We ran r²SCAN on Co7Zn2 in C2/m and found that its modulus of rigidity (G) is 73 GPa and its E is 194 GPa. When Ca₃Pd₂C₁₂ in P6/mmm, No. 191 is calculated with r²SCAN, the E_form is -0.2 eV/atom. When Lu₂WO₆ in P2/c, No. 13 is calculated with r²SCAN, the density is 9.75 g cm⁻³, the E_hull (compound itself excluded from the hull) is -48 meV atom⁻¹ and the cohesive energy (E_coh) is 7.02 eV/atom. When Ba₃GaSe₅ in C2/m, No. 12 is calculated with r²SCAN+rVV10, the density is 5.23 g cm⁻³, the E_hull (compound itself excluded from the hull) is 63 meV atom⁻¹ and the cohesive energy (E_coh) is 4.36 eV/atom. When CsPt5IrTe2S10 in P2/m is calculated with r²SCAN+rVV10, the E_form is -0.5 eV/atom. We ran G₀W₀@r²SCAN on Li₂ZnSnS₄ in I4̄, No. 82 and found that its calculated electronic energy gap Eg in the G0W0 approximation is 3.95 eV. Experimentally, Li2ZnSnS4 (Pc) has a band gap of 2.87 eV (powder, diffuse reflectance). We ran r²SCAN on CaY₄N₄ in P2/m, No. 10 (remark: the magnetic order is undecided) and found that its highest magnetic moment on any atom is 0.04 μB, its magnetisation μ0M is 0.03 T and its absolute spin polarisation at the Fermi level is 38 %. We ran r²SCAN on a LiCu₃AlSbO₆(1 3 2̄) slab in C2/c, No. 15 and found that its VBM depth below vacuum is 5.0 eV. We ran LDA on Zr₃Si₂ in P4/mbm, No. 127 and found that its modulus of rigidity (G) is 97 GPa and its E is 238 GPa. When the (100) surface of PaO(BO3) in C2/m is calculated with r²SCAN+rVV10, the surface formation energy is 0.3 J m⁻². When CoSbO4 in P-421m (element: O) is calculated with r²SCAN+U, the formation energy of a surface O vacancy is 1.09 eV. When a LiCu₃Co₆O₁₂(112̄0) slab in P3̄1m, No. 162 is calculated with r²SCAN, the vacuum work function is 6.0 eV. When NaSnP in P6₃mc, No. 186 is calculated with r²SCAN+rVV10, the B0 is 36 GPa. When MgSi₂C₂ in R3̄m, No. 166 is calculated with r²SCAN, the density is 3.09 g cm⁻³, the E_hull (compound itself excluded from the hull) is 89 meV atom⁻¹ and the cohesive energy (E_coh) is 5.41 eV/atom. When Hf₂Si₂SbTe in P4/nmm, No. 129 is calculated with r²SCAN+rVV10, the V/N is 21 Å3/atom. We ran r²SCAN, quasi-harmonic to first order on chalcopyrite magnesium silicon arsenide in I4̄2d, No. 122 and found that its αV/3 at 300 K (r2SCAN) is 5.0 ppm/K, its average linear thermal expansion coefficient from 300 to 1000 K calculated with r2SCAN is 5.8 ppm/K, its thermodynamic Gruneisen parameter γth at T = 300 K from the r2SCAN meta-GGA is 0.61, its r2SCAN thermal pressure coefficient at 300 K is 0.95 MPa/K, its r2SCAN a-axis CTE at 300 K is 8.9 ppm/K and its r2SCAN lattice thermal expansion coefficient (1/b)(db/dT) at 300 K is 8.9 ppm/K.